Task: estimate the r²SCAN+rVV10 result for YInO3 [Pnma].
Answer: calculated lowest direct bandgap 3.456 eV

Q: What does HSE06 give for rhombohedral ScInS2 [R-3m, No. 166]?
A: The calculated lowest direct bandgap is 2.191 eV.

Task: estimate the HSE06 result for triclinic Cs2ThH2S4 [P-1, No. 2].
Answer: calculated lowest direct bandgap 3.694 eV

Q: What does HLE17 give for the (100) surface plane of tetragonal FrLiPo [P4/nmm, No. 129] (15.4 Å thin film)?
A: The calculated lowest direct bandgap is 2.130 eV.

In experiments on bulk Cs3Bi2Cl9 (Pnma), the smallest direct gap is 4.42 eV (295 K, continuum onset).
Q: What does N12-SX give for the (10-11) surface of Cs3Bi2Cl9 [P321] (10.8 Å film)?
A: The calculated lowest direct bandgap is 4.129 eV.

Task: estimate the HSE06 result for the (111) surface plane of vacancy-ordered double perovskite K2TiCl6 (5.6 Å thin film).
Answer: calculated lowest direct bandgap 3.710 eV

In the lab, bulk Ag2CdSiS4 (Pmn21) shows a band gap of 2.56 eV (powder, diffuse reflectance).
Q: What does HSE06 give for the (100) surface plane of tetragonal Ag2CdSiS4 [I-42m, No. 121] (8.3 Å thin film)?
A: The calculated lowest direct bandgap is 1.180 eV.

Q: What does PBEsol+D3 give for the (11-20) surface of BaTlSb [P63mc] (9.7 Å film)?
A: The calculated lowest direct bandgap is 0.797 eV.

Q: What does HISS+SOC give for the (11-20) surface plane of rhombohedral KBiSeTe [R3m, No. 160] (6.6 Å thin film)?
A: The calculated lowest direct bandgap is 1.027 eV.

Task: estimate the HSE06 result for the (110) surface of Mg2SeTe [I-42d] (17.5 Å film).
Answer: calculated lowest direct bandgap 3.352 eV

Experiment gives bulk BaTiO3 (tetragonal, P4mm) a smallest direct gap of 3.05 eV (single crystal, 298 K, from k^2 extrapolation, optical absorption edge).
Task: estimate the HISS result for the (100) surface plane of monoclinic BaTiO3 [C2/m, No. 12] (12.9 Å thin film).
Answer: calculated lowest direct bandgap 5.737 eV

Q: What does PBEsol give for monoclinic Ba2ZnAsSb [P2_1/m, No. 11]?
A: The calculated lowest direct bandgap is 0.224 eV.